We ran PET-OMAD-S (machine-learned potential) on Pt2AgGa [P4/mmm] and found that its shear modulus (Hill average) is 57.56 GPa, its Young's modulus (Hill average) is 155.9 GPa, its elastic constant C11 is 281.4 GPa, its elastic constant C12 is 117.2 GPa, its elastic constant C13 is 147.0 GPa and its elastic constant C33 is 222.3 GPa.
We ran HSE06 on Sr2Sc3InO8 [Cm] (+1.5% biaxial strain in the (100) plane) (remark: without LO-TO splitting) and found that its top optical phonon is 644 cm⁻¹.
Measurements on unstrained AlAs (F-43m) find a volume of 22.67 Å³/atom (diffraction). We ran PBEsol on wurtzite aluminum arsenide (-2.4% uniaxial strain along [0001]) and found that its volume is 22.6 Å³ per atom.
When Mg2Zr2Li [I4/mmm] is calculated with PET-OMat-S (machine-learned potential) (remark: doubtful: it relaxed to a cell whose proportions differ from the given one's by over 8%), the lowest optical phonon at the zone centre (negative if imaginary) is 87.10 cm⁻¹.
When Ca4Co [Pm-3m] is calculated with MACE-MPA-0 (machine-learned potential), the volume is 34.4 Å³ per atom.
Experimentally, unstrained AlSb (F-43m) has a density of 4.18 g/cm³ (solid at its melting point). Experimentally, unstrained AlSb (sphalerite, F-43m) has a = 6.136 Å (298 K). We ran r2SCAN on aluminum antimonide (+1% biaxial strain in the (111) plane) and found that its lattice constant a is 6.215 Å, its density is 4.117 g/cm³, its mean distance to the nearest neighbour is 2.679 Å, its shortest distance from Sb to its first shell of neighbours is 2.679 Å, its longest distance from Sb to its first shell of neighbours is 2.695 Å and its strain normal to the (111) plane is -0.505 %.
When Mo8SiGe3 [P422] is calculated with r2SCAN, the energy of formation is -0.04 eV per atom.
When Y2ScInN4 [Cmmm] is calculated with PBEsol (remark: doubtful), the mean electronic relative permittivity is 10.15 and the long-wavelength refractive index (mean over directions) is 3.186.
We ran PBEsol on Na2TeCl2Br4 [I4/m] and found that its energy of formation is -1.05 eV per atom.
When HgZnSi2P4 [I-4] is calculated with PBEsol, the static permittivity is 14.5.
We ran r2SCAN on PbGe2Te3 [Cm] (+2% biaxial strain in the (001) plane, other dimensions held) (remark: without LO-TO splitting) and found that its top optical phonon is 157 cm⁻¹.
When LuPd [Cmcm] is calculated with r2SCAN, the density is 11.21 g/cm³, the mean distance to the nearest neighbour is 2.836 Å, the lattice constant a is 3.642 Å, the lattice constant b is 10.30 Å, the lattice constant c is 4.447 Å and the mean distance from the Lu site to its 7 nearest neighbours is 2.916 Å.
When Na2BaO2 [P-3m1] is calculated with BEEF-vdW, the volume is 17.6 Å³ per atom.
We ran OFR2 on WC-type molybdenum monocarbide and found that its volume is 10.3 Å³ per atom.
When SrHe2TiF6 [Fm-3m] is calculated with r2SCAN, the static permittivity is 5.7.
When HfGeS2 [R-3m] is calculated with LDA, the density of states within about 0.2 eV of the Fermi level is 0.412 states/eV per atom and the mean Fermi velocity is 6.820 10⁵ m/s.
We ran r2SCAN on YSc2In2N5 [Cm] and found that its volume is 12.5 Å³ per atom.
We ran PET-OMAD-S (machine-learned potential) on Ti4GaSn [P-6m2] and found that its bulk modulus is 123 GPa.
We ran LDA on KRhTe2 [P-3m1] and found that its calculated band gap is 0.39 eV.
We ran PBEsol on Mn3FeAl4 [P4/mmm] (+3% biaxial strain in the (110) plane, other dimensions held) (remark: without LO-TO splitting) and found that its top optical phonon is 348 cm⁻¹.
When Sc6O [P-31m] (at 2 GPa) is calculated with LDA, the calculated band gap is 0.00 eV.
When Ga2At3 [I4_1/amd] is calculated with PBEsol (remark: without LO-TO splitting), the top optical phonon is 122 cm⁻¹.
When BeCu2SnTe4 [I-4] (-1.6% uniaxial strain along [100]) is calculated with PBEsol, the lowest optical phonon at the zone centre (negative if imaginary) is 55.14 cm⁻¹.
We ran PBEsol on Y4Au3Cd [P4/mmm] (on the lattice of Y4Au3Zn) and found that its density of states within about 0.2 eV of the Fermi level is 0.696 states/eV per atom.